We ran revTPSS on Cs2Hg3S4 in Ibam and found that its ΔE_f is -0.6 eV per atom.
We ran LAK on D024 ZrPd3 in P63/mmc and found that its ΔE_f is -0.7 eV per atom. Experiment gives it a formation enthalpy of -338 kJ/mol.
We ran rev-vdW-DF2 on EuIr2Si2 in I4/mmm and found that its v_L is 4.93 km s⁻¹, its S-wave velocity V_S is 2.93 km s⁻¹ and its Debye temperature (Θ_D) is 374 K. Experiment gives it a Debye temperature of 270 K (single crystal, calorimetric, low-temperature specific heat).
We ran AM05 on alpha-GaAsO4 and found that its effective isotropic shear modulus μ is 22.7 GPa, its polycrystalline elastic modulus E is 55.3 GPa, its isotropic transverse contraction ratio is 0.218, its C11 is 51.3 GPa, its C12 is 16.5 GPa and its C13 is 20.8 GPa. In the lab, GaAsO4 (P3121) shows a C11 of 59.32 GPa (single crystal, Brillouin spectroscopy) and a C12 of 21.1 GPa (single crystal, Brillouin spectroscopy).
We ran G0W0@PBE on scheelite SrWO4 in I41/a (on the r2SCAN structure) and found that its computed lowest direct bandgap is 6.84 eV.
When Mg2Cu in Fddd is calculated with LDA, the ΔE_f is -0.1 eV per atom. In the lab, it shows a formation enthalpy of -28.8 kJ/mol (298 K).
When NiTa2O6 in P42/mnm (on the r2SCAN+U structure) is calculated with G0W0@r2SCAN with spin-orbit coupling, the computed bandgap is 3.9 eV.
We ran HSE06 on BaHgSe2 in Pmc21 and found that its average volume per atom is 32 Å3/atom. Experimentally, it has a volume of 30.76 Å³/atom (153 K, diffraction).